GaAlO$_3$ (gallium aluminum oxide) (R32, #155) was studied in DFT-PBE, where its density equals 5.097 g/cm³, its mean distance to the nearest neighbour equals 1.915 Å, its lattice constant a equals 4.942 Å, its lattice constant c equals 13.37 Å and its mean distance from the Ga site to its 6 nearest neighbours equals 2.021 Å.

Within DFT-PBE, GaAl2BN4 (Fmm2) is found to have a density of 4.103 g/cm³, a mean distance to the nearest neighbour of 1.753 Å, a lattice constant a of 5.997 Å, a lattice constant b of 12.02 Å and a lattice constant c of 8.556 Å.

Within DFT-PBE, TaWO$_4$ (tantalum tungsten oxide) (Pmn2$_1$, #31) is found to have a density of 10.16 g/cm³, a mean distance to the nearest neighbour of 2.001 Å, a lattice constant a of 2.795 Å, a lattice constant b of 10.01 Å, a lattice constant c of 5.005 Å and a mean distance from the Ta site to its 6 nearest neighbours of 2.058 Å.

In4Te3 (R-3m) was studied in r2SCAN+rVV10, where its density equals 6.663 g/cm³, its mean distance to the nearest neighbour equals 3.062 Å, its lattice constant a equals 4.324 Å, its lattice constant c equals 38.88 Å and its mean distance from the In site to its first shell of neighbours equals 3.099 Å.

ordered MgSe$_{0.75}$S$_{0.25}$ (P$\bar{4}$3m, #215) was studied in DFT-PBEsol, where its density equals 3.016 g/cm³, its mean distance to the nearest neighbour equals 2.505 Å, its lattice constant a equals 5.864 Å and its mean distance from the Mg site to its 4 nearest neighbours equals 2.540 Å.

PbGe$_7$ (lead germanide) (Pmm2, #25) was studied in DFT (r2SCAN), where its density equals 5.976 g/cm³, its mean distance to the nearest neighbour equals 2.492 Å, its lattice constant a equals 4.109 Å, its lattice constant b equals 8.258 Å, its lattice constant c equals 5.859 Å and its mean distance from the Pb site to its 4 nearest neighbours equals 2.678 Å.

BaS$_2$ (barium sulfide) (I4/mmm, #139) was studied in DFT-PBEsol, where its density equals 4.090 g/cm³, its mean distance to the nearest neighbour equals 2.465 Å, its lattice constant a equals 4.255 Å, its lattice constant c equals 9.034 Å and its mean distance from the S site to its first shell of neighbours equals 2.104 Å. When BaS2 (YbS2 type, C2/c) is measured, the density is 3.84 g/cm³ (single crystal, X-ray density, X-ray diffraction).

NaScNb2O6 (P4/mmm) was studied in DFT-PBE, where its density equals 4.604 g/cm³, its mean distance to the nearest neighbour equals 2.142 Å, its lattice constant a equals 3.989 Å, its lattice constant c equals 7.926 Å and its mean distance from the Na site to its 12 nearest neighbours equals 2.894 Å.

AgAuHgSiS$_4$ (I$\bar{4}$, #82) was studied in DFT (LDA), where its density equals 6.524 g/cm³, its mean distance to the nearest neighbour equals 2.272 Å, its lattice constant a equals 5.524 Å, its lattice constant c equals 11.04 Å and its mean distance from the S site to its 4 nearest neighbours equals 2.401 Å.

ordered Mg$_{0.4}$Zn$_{0.6}$O (R3m, #160) was studied in DFT-PBEsol, where its density equals 4.556 g/cm³, its mean distance to the nearest neighbour equals 1.971 Å, its lattice constant a equals 3.232 Å, its lattice constant c equals 39.25 Å and its mean distance from the O site to its 4 nearest neighbours equals 1.974 Å.

hcp Nb (P63/mmc) was studied in DFT (r2SCAN), where its density equals 8.337 g/cm³, its mean distance to the nearest neighbour equals 2.859 Å, its lattice constant a equals 2.859 Å, its lattice constant c equals 5.228 Å and its mean distance from the Nb site to its 12 nearest neighbours equals 2.975 Å. As measured, Nb (bc cubic, Im-3m) has a density of 8.57 g/cm³ (293 K).

Within DFT-PBEsol, La3Ti2RuO9 (P4/mmm) is found to have a density of 6.976 g/cm³, a mean distance to the nearest neighbour of 2.085 Å, a lattice constant a of 3.940 Å, a lattice constant c of 11.61 Å and a mean distance from the Ru site to its 6 nearest neighbours of 1.974 Å.

TiSi7C8 (P3m1) was studied in DFT (r2SCAN), where its density equals 3.313 g/cm³, its mean distance to the nearest neighbour equals 1.894 Å, its lattice constant a equals 3.106 Å, its lattice constant c equals 20.43 Å and its mean distance from the Ti site to its 4 nearest neighbours equals 1.994 Å.

Within DFT-PBE, KScHf$_2$O$_6$ (potassium scandium hafnium oxide) (Amm2, #38) is found to have a density of 6.370 g/cm³, a mean distance to the nearest neighbour of 2.095 Å, a lattice constant a of 8.200 Å, a lattice constant b of 5.704 Å, a lattice constant c of 5.986 Å and a mean distance from the Hf site to its 6 nearest neighbours of 2.088 Å.

ordered Ga$_{0.5}$Al$_{0.5}$P (P$\bar{4}$m2, #115) was studied in DFT-PBEsol, where its density equals 3.251 g/cm³, its mean distance to the nearest neighbour equals 2.361 Å, its lattice constant a equals 3.857 Å, its lattice constant c equals 5.447 Å and its mean distance from the P site to its 4 nearest neighbours equals 2.361 Å.

ordered AlP$_{0.5}$Sb$_{0.5}$ (F$\bar{4}$3m, #216) was studied in DFT-PBE, where its density equals 3.393 g/cm³, its mean distance to the nearest neighbour equals 2.485 Å and its lattice constant a equals 11.74 Å.

Within DFT-PBEsol, RbLi2CuO2 (I4mm) is found to have a density of 3.954 g/cm³, a mean distance to the nearest neighbour of 2.043 Å, a lattice constant a of 3.965 Å, a lattice constant c of 10.41 Å and a mean distance from the Rb site to its 13 nearest neighbours of 2.935 Å.

HfNbN$_2$ (hafnium niobium nitride) (P4/mmm, #123) was studied in DFT-PBEsol, where its density equals 11.40 g/cm³, its mean distance to the nearest neighbour equals 2.215 Å, its lattice constant a equals 3.133 Å, its lattice constant c equals 4.445 Å and its mean distance from the Hf site to its 6 nearest neighbours equals 2.218 Å.

Ag2NiSn (Fm-3m) was studied in DFT-PBEsol, where its density equals 10.05 g/cm³, its mean distance to the nearest neighbour equals 2.763 Å, its lattice constant a equals 6.381 Å and its mean distance from the Ag site to its 8 nearest neighbours equals 2.763 Å.

NaLiAg$_2$Se$_2$ (sodium lithium silver selenide) (P4mm, #99) was studied in DFT-PBEsol, where its density equals 5.647 g/cm³, its mean distance to the nearest neighbour equals 2.767 Å, its lattice constant a equals 4.113 Å, its lattice constant c equals 7.015 Å and its mean distance from the Ag site to its 12 nearest neighbours equals 2.932 Å.

Co$_2$NI (P3m1, #156) was studied in DFT-PBE (remark: doubtful), where its density equals 6.835 g/cm³, its mean distance to the nearest neighbour equals 2.027 Å, its lattice constant a equals 3.330 Å, its lattice constant c equals 6.548 Å and its mean distance from the I site to its 4 nearest neighbours equals 2.725 Å.

KB$_{12}$Si (P4/mmm, #123) was studied in DFT-PBEsol, where its density equals 2.278 g/cm³, its mean distance to the nearest neighbour equals 1.855 Å, its lattice constant a equals 4.157 Å, its lattice constant c equals 8.307 Å and its mean distance from the K site to its 24 nearest neighbours equals 3.069 Å.

GeIn2Sb2Te7 (P3m1) was studied in rVV10, where its density equals 6.159 g/cm³, its mean distance to the nearest neighbour equals 3.026 Å, its lattice constant a equals 4.374 Å, its lattice constant c equals 23.41 Å and its mean distance from the In site to its 6 nearest neighbours equals 3.073 Å.

Within DFT-PBEsol, La2AuPb3Si3 (Amm2) (at 1 GPa) is found to have a density of 8.652 g/cm³, a mean distance to the nearest neighbour of 2.763 Å and a mean distance from the Pb site to its first shell of neighbours of 3.234 Å.

Within DFT (r2SCAN), SrSn2As2 (R-3m) is found to have a density of 5.621 g/cm³, a mean distance to the nearest neighbour of 2.872 Å, a lattice constant a of 4.243 Å, a lattice constant c of 26.99 Å and a mean distance from the Sr site to its 6 nearest neighbours of 3.154 Å. When it is measured, a = 4.204, c = 26.726 Å (diffraction).

Ge$_2$SbPTe$_5$ (P3m1, #156) was studied in rev-vdW-DF2, where its density equals 6.147 g/cm³, its mean distance to the nearest neighbour equals 2.931 Å, its lattice constant a equals 4.172 Å, its lattice constant c equals 16.78 Å and its mean distance from the P site to its 6 nearest neighbours equals 2.880 Å.

Within DFT-PBEsol, In$_4$Ga$_2$NSb$_5$ (P3m1, #156) is found to have a density of 5.789 g/cm³, a mean distance to the nearest neighbour of 2.566 Å, a lattice constant a of 4.336 Å, a lattice constant c of 21.52 Å and a mean distance from the N site to its 4 nearest neighbours of 2.385 Å.

Within DFT (r2SCAN), Ta$_3$Al$_3$C$_5$ (tantalum aluminum carbide) (P6$_3$/mmc, #194) is found to have a density of 9.298 g/cm³, a mean distance to the nearest neighbour of 2.083 Å, a lattice constant a of 3.251 Å, a lattice constant c of 26.69 Å and a mean distance from the Ta site to its 6 nearest neighbours of 2.296 Å.

YAgTi$_2$O$_6$ (yttrium silver titanium oxide) (Pmn2$_1$, #31) was studied in DFT (r2SCAN), where its density equals 5.735 g/cm³, its mean distance to the nearest neighbour equals 1.993 Å, its lattice constant a equals 7.631 Å, its lattice constant b equals 5.539 Å, its lattice constant c equals 5.323 Å and its mean distance from the Ag site to its 3 nearest neighbours equals 2.369 Å.

Within DFT-PBEsol, Au3Bi2Sn (C2/m) is found to have a density of 13.30 g/cm³, a mean distance to the nearest neighbour of 2.856 Å, a lattice constant a of 9.229 Å, a lattice constant b of 5.353 Å, a β of the conventional cell of 93.70 ° and a mean distance from the Bi site to its 9 nearest neighbours of 3.141 Å.

Ba$_2$SrHf$_3$O$_9$ (barium strontium hafnium oxide) (P4/mmm, #123) was studied in DFT-PBE, where its density equals 7.894 g/cm³, its mean distance to the nearest neighbour equals 2.255 Å, its lattice constant a equals 4.180 Å, its lattice constant c equals 12.54 Å and its mean distance from the Hf site to its 6 nearest neighbours equals 2.090 Å.

gamma′-TaCo$_3$ (at 5 gigapascals) was studied in DFT-PBEsol, where its density equals 13.09 g/cm³, its mean distance to the nearest neighbour equals 2.522 Å and its shortest distance from Co to another atom equals 2.522 Å. Experiment gives TaCo3 (α, Cu3Au type, Pm-3m) at ambient pressure a density of 12.25 g/cm³ (X-ray density, metastable phase, X-ray diffraction).